Experimentally, HgS (F-43m) has an optical gap of 0.54 eV (film, absorption edge from transmission and reflection). β-mercury sulfide (space group F-43m, No. 216) (ε_[001] = -1%, uniaxial) was studied in WC, where its computed VBM–CBM gap equals 0.00 eV.
CdIn2O6Si (space group R3, No. 146) (biaxially strained by +2.25% in the (0001) plane, cell otherwise fixed) was studied in r²SCAN, where its lowest zone-center optical phonon frequency (negative if imaginary) equals 86.48 cm⁻¹, its average ε∞ equals 4.372 and its zero-frequency electronic refractive index (directional average) equals 2.091.
Within r²SCAN, Cr3N (space group P6322) (-1.5% biaxial strain in the (0001) plane) is found to have an a of 4.563 Å, a unit-cell parameter c of 4.366 Å, a density of 7.171 g cm⁻³, an average nearest-neighbor distance ⟨dNN⟩ of 1.894 Å, a smallest first-neighbour distance of chromium of 1.894 Å and a d_max from Cr to its first coordination shell of 1.894 Å.
Within PBEsol, B2HfRu2 (space group I4/mmm, No. 139) (under an applied pressure of 8 GPa) is found to have an average DOS within approximately ±0.2 eV of the Fermi level of 0.597 states/eV per atom.
Within r²SCAN, GaMgTiZn (space group Pmmm, No. 47) is found to have an electron-phonon interaction constant lambda of 0.194 and an electron mean free path λ (300 K) of 11.43 nm.
La2FeAlO6 (space group I4/m) (+3% biaxial strain in the (001) plane) was studied in PBEsol (remark: not the ground state), where its mean in-plane stress (negative in compression) equals 7.809 GPa.
Within HSE06, CrRh (space group P4/mmm, No. 123) is found to have an elastic Debye temperature θD of 590.5 K.
Ag5Sn (space group P-62m, No. 189) was studied in r²SCAN, where its atomic volume equals 18.2 Å³/atom.
AgCuS4Sc2 (space group I-42m, No. 121) was studied in r²SCAN, where its hole effective mass (harmonic mean over directions) equals 1.304 mₑ and its frequency of the highest optical mode at Γ in the computed cell equals 345.4 cm⁻¹.
Within HSE06, SrMo2Si2C (space group P4/mmm) (remark: without LO-TO splitting) is found to have an ω_max(Γ) of 546 cm⁻¹.
Hf3N4Nb (space group P-6m2, No. 187) was studied in PBEsol (remark: without LO-TO splitting), where its ω_max(Γ) equals 659 cm⁻¹.
Within r²SCAN, Ba2F2OSe2V2 (space group I4/mmm, No. 139) (remark: not the ground state) is found to have a ΔHf of -2.60 eV/atom.